Within r²SCANh, Hf2ZrSn2Se10 (P-3m1) (+2% biaxial strain in the (0001) plane) is found to have a calculated direct gap Eg,dir of 1.912 eV.
rhombohedral CdZn3S3Te (R3m, No. 160) was studied in PET-OMat-S (machine-learned potential), where its average volume per atom equals 23.8 Å3/atom.
Within DFT (PBEsol), Rh5Ge (C2/m) is found to have a D(E) averaged from about 0.2 eV below to about 0.2 eV above EF of 1.173 states/eV per atom.
Within MS-PBEl, orthorhombic Sc2Te2Se (Immm, No. 71) is found to have an average volume per atom of 29.0 Å3/atom.
tetragonal Sc2Bi2TeSe (P4mm, No. 99) (ε_biax = +2% in the (100) plane) was studied in MS1, where its calculated bandgap energy equals 0.00 eV.
monoclinic Fe3Mn2Pt4Au3 (P2/m, No. 10) (cell parameters taken from Fe3Mn2Pt4Ni3) was studied in HSE06 hybrid DFT, where its net magnetic moment μ equals 1.03 μB/atom.
tetragonal Ta2Si (I4/mcm, No. 140) was studied in HSE06 hybrid DFT, where its D(E) averaged from about 0.2 eV below to about 0.2 eV above EF equals 0.380 states/eV per atom.
trigonal ScAl6BAs8 (P3m1, No. 156) was studied in r2SCAN meta-GGA, where its formation energy from the elements equals -0.50 eV per atom.
YPd5Al4 (P4/mmm) (+1.5% uniaxial strain along [100]) was studied in HSE06 hybrid DFT (remark: doubtful), where its D(E) averaged from about 0.2 eV below to about 0.2 eV above EF equals 0.315 states/eV per atom.
Within r2SCAN meta-GGA, monoclinic Ni3Sn4 (C2/m, No. 12) (-2.4% uniaxial deformation along [100]) is found to have a strain energy of 5.251 meV per atom and a uniaxial stress (tension positive) of -3.920 GPa.
Within rMS-RPBEl, rhombohedral CoNiGe2Si2 (R3m, No. 160) (ε_biax = +1% in the (0001) plane) is found to have a D(E) averaged from about 0.2 eV below to about 0.2 eV above EF of 0.208 states/eV per atom.
Within HLE17, orthorhombic BeZn4Se3Te2 (Imm2, No. 44) is found to have a calculated direct gap Eg,dir of 1.983 eV.
Within DFT (PBEsol), hexagonal UCuGa (P-62m, No. 189) is found to have a D(E) averaged from about 0.2 eV below to about 0.2 eV above EF of 1.849 states/eV per atom, a near-EF spin polarization of 72.65 %, a modulus of rigidity (Hill average) of 40.92 GPa, a Hill Young's modulus EH of 110.0 GPa, a stiffness matrix element C11 of 148.6 GPa and a stiffness matrix element C12 of 89.20 GPa.
Fe3Pd (Cmmm) was studied in SCAN, where its net magnetic moment μ equals 2.16 μB/atom.
Within AM05, K4InBrCl4 (Cm) (+2.4% biaxial strain in the (001) plane, other dimensions held) (remark: doubtful) is found to have a conduction-band effective mass of 0.68 mₑ.
TaNb2Si3Ge3 (C2) was studied in rev-vdW-DF2, where its D(E) averaged from about 0.2 eV below to about 0.2 eV above EF equals 0.394 states/eV per atom.
trigonal NbWSi3C5 (P3m1, No. 156) was studied in r2SCAN meta-GGA, where its D(E) averaged from about 0.2 eV below to about 0.2 eV above EF equals 0.282 states/eV per atom.
tetragonal Ta2Se (P4/nmm, No. 129) (ε_biax = -2% in the (001) plane) was studied in r²SCAN+D3(BJ), where its average volume per atom equals 18.3 Å3/atom. When unstrained Ta2Se (P4/nmm) is measured, the volume is 18.67 Å³/atom (diffraction).
rhombohedral ZnAl4As4S (R3m, No. 160) was studied in MS2, where its hole conductivity effective mass (directional harmonic mean) equals 0.361 mₑ.
trigonal In2GaSe2S (P3m1, No. 156) (pressurized to 1.5 GPa) was studied in rev-vdW-DF2, where its average volume per atom equals 25.8 Å3/atom.
Within HSE06 hybrid DFT, monoclinic Ru3Ni3Ge2Si2 (Cm, No. 8) is found to have an average volume per atom of 13.6 Å3/atom.
Within HSEsol, Pt6Mn5Cu (C2/m) (remark: not the ground state) is found to have a calculated bandgap energy of 0.00 eV.
Within v2-sregTM, cubic CoRu2Sb (Fm-3m, No. 225) (ε_biax = +2% in the (111) plane) is found to have a D(E) averaged from about 0.2 eV below to about 0.2 eV above EF of 0.675 states/eV per atom, an average electron speed at the Fermi level of 2.970 10⁵ m/s, a near-EF spin polarization of 62.30 % and a highest spin magnetic moment among all atomic sites of 1.748 Bohr magnetons.
Within MN15-L, tetragonal Pd4Ni4Si3Ge (I4mm, No. 107) is found to have a D(E) averaged from about 0.4 eV below to about 0.4 eV above EF of 0.180 states/eV per atom.
Within HSE06+D3(BJ), triclinic C10H8N2S (P-1, No. 2) (pressurized to 1.5 GPa) (remark: without LO-TO splitting) is found to have a highest-frequency Γ mode without LO–TO splitting of 3265 cm-1.
monoclinic C6Cl4BrNO (P2_1, No. 4) was studied in DSH, where its calculated direct gap Eg,dir equals 4.392 eV.
Within DFT (PBEsol), tetragonal RbCl2 (I4/mmm, No. 139) (+3% biaxial strain in (110), no Poisson relaxation) (remark: doubtful: two programs disagree under PBEsol) is found to have a hole conductivity effective mass (directional harmonic mean) of 2.312 mₑ.
Within WC, tetragonal Ti2Rh8Zn3InGa2 (I4/mmm, No. 139) is found to have a D(E) averaged from about 0.4 eV below to about 0.4 eV above EF of 0.262 states/eV per atom.
Within r2SCAN meta-GGA, hexagonal NiCrSb2 (P6_3/mmc, No. 194) (remark: not the ground state) is found to have a D(E) averaged from about 0.2 eV below to about 0.2 eV above EF of 0.553 states/eV per atom, a near-EF spin polarization of 9.19 %, a modulus of rigidity (Hill average) of 33.67 GPa, a Hill Young's modulus EH of 87.06 GPa, a stiffness matrix element C11 of 104.7 GPa and a stiffness matrix element C12 of 43.68 GPa.
InGaSb2 (P4/mmm) was studied in SCAN, where its D(E) averaged from about 0.2 eV below to about 0.2 eV above EF equals 0.548 states/eV per atom and its average electron speed at the Fermi level equals 9.317 10⁵ m/s.
orthorhombic GaAl5SbAs5 (Pmm2, No. 25) was studied in PET-OMAD-S (machine-learned potential), where its θD from elastic constants equals 335.9 K.
Within HISS, tetragonal YGa3 (I4/mmm, No. 139) is found to have an average volume per atom of 19.5 Å3/atom.